Calculated properties

Task: estimate the optPBE-vdW result for FeNiAu2 in P4mm.
Answer: mean atomic volume 15.0 Å3/atom

Q: What does r2SCAN give for PtCu3 in Pm-3m?
A: The mean atomic volume is 12.5 Å3/atom.

Task: estimate the HSE06 result for rock-salt tin telluride in Fm-3m, #225.
Answer: mean atomic volume 32.1 Å3/atom
Experiment gives it a volume of 31.55 Å³/atom (diffraction).

Q: What does PET-MAD-S 1.6 (machine-learned potential) give for InAl₂C in P6₃/mmc, #194 (at a pressure of 6 GPa)?
A: The mean atomic volume is 13.9 Å3/atom.

Q: What does r²SCAN+D3(BJ) give for C14H12N2S4 in P-1 (at 2 GPa)?
A: The mean atomic volume is 9.9 Å3/atom.

Q: What does PET-OMat-S (machine-learned potential) give for Ti₂MoRh in Fm-3m, #225?
A: The mean atomic volume is 15.2 Å3/atom.

Q: What does PBEsol give for Mn2S3 in R-3c (at 1.5 GPa)?
A: The mean atomic volume is 14.3 Å3/atom.

Task: estimate the HSE06 result for SrAu₂GeS₂Se₂ in P2₁2₁2, #18.
Answer: mean atomic volume 26.8 Å3/atom

Q: What does r2SCAN give for VCu₆In in P4/mmm, #123 (remark: not the ground state)?
A: The mean atomic volume is 13.1 Å3/atom.

Task: estimate the PBEsol result for Ta₃W₃Mo₂ in Cmm2, #35.
Answer: mean atomic volume 16.2 Å3/atom

Task: estimate the PBEsol result for Cr2B3 in Cmcm (+1% uniaxial strain along [010]).
Answer: mean atomic volume 7.7 Å3/atom
Measurements on unstrained Cr2B3 (Cmcm) find a volume of 8.10 Å³/atom (diffraction).

Q: What does r2SCAN give for Li2GeBr4 in I4/mmm?
A: The mean atomic volume is 29.4 Å3/atom.